formula	space group	case	measured	theory	computed lowest direct bandgap [eV]
Bi4Te3S3	No. 31	[010]–[100] shear strain: +2.25%	unstrained Bi2Te1.5S1.5 (alloy, R-3m): band gap = 0.2 eV (ARPES at 10-80 K)	r²SCAN+D3(BJ)	0.991
Y4GaAs5	Imm2	-	-	r2SCAN	1.632
CaCdZn2Te4	P-4m2	-	-	PBE0	2.657
HfZrSn2S8	No. 12	-	-	DD-r²SCANH	1.431